{"formula": "Ca2ClP", "sg": "P3m1", "xc": "GW (G0W0 from PBEsol)", "calculated band gap [eV]": 2.89}
{"formula": "AlGa5N6", "sg": "Cm", "xc": "HSE06@PBE", "calculated band gap [eV]": 3.38}
{"formula": "HfTiW2Mo2", "sg": "Imm2", "xc": "LAK", "calculated band gap [eV]": 0.00}
{"formula": "fluorite O2Zr", "lab value": "band gap = 5.8 eV (cubic fluorite, indirect)", "xc": "HSE06", "calculated band gap [eV]": 5.03}
{"formula": "PtS2", "sg": "P-3m1", "lab value": "band gap = 0.95 eV", "xc": "rev-vdW-DF2", "calculated band gap [eV]": 0.30}
{"formula": "BaO6Pt2Sr", "sg": "P-6m2", "case": "P = 7.5 GPa", "xc": "optB88-vdW", "calculated band gap [eV]": 1.62}
{"formula": "SSeSn", "sg": "P-3m1", "case": "+1% (0001) biaxial strain", "lab value": "SSeSn (alloy, P-3m1): band gap = 1.59 eV (nanostructure, diffuse reflectance)", "xc": "LDA", "calculated band gap [eV]": 0.50}
{"formula": "AlGaInP3", "sg": "P3m1", "case": "under biaxial strain of -3% in the (0001) plane, other dimensions fixed", "xc": "GW (G0W0 from PBEsol)", "calculated band gap [eV]": 1.64}
{"formula": "O6Pb2TiZr", "sg": "Pmm2", "case": "+1.5% (010) biaxial strain", "xc": "PBEsol", "calculated band gap [eV]": 2.27}
{"formula": "Ca4SnPbO8", "sg": "P2/m", "case": "-1% biaxial strain in the (100) plane", "xc": "r2SCAN", "calculated band gap [eV]": 2.52}
{"formula": "InAlMgO4", "sg": "R3m", "case": "+1.5% shear strain between [11-20] and [0001]", "xc": "PBE", "calculated band gap [eV]": 2.47}
{"formula": "Ge3Sc2Te6", "sg": "R3m", "xc": "PBEsol", "calculated band gap [eV]": 0.00}